Ba3Tb2P4S16 in Pbcn by vdW-DF2 → a 19.736 Å, lattice constant b 10.563 Å, lattice parameter c 13.012 Å [experiment: a = 19.113, b = 10.261, c = 12.616 Å (293 K, diffraction, on the paper's own axes)]
FeSiO3 in Pbca by r2SCANh → calculated lowest direct bandgap 2.49 eV
cubic BeTe (beryllium telluride) in #216 by DFT-HSE06 → mean atomic volume 22 Å^3/atom
Zr3Al in Pm-3m by B3LYP → second-order elastic constant C33 156 GPa, second-order elastic constant C44 66.3 GPa, second-order elastic constant C66 66.3 GPa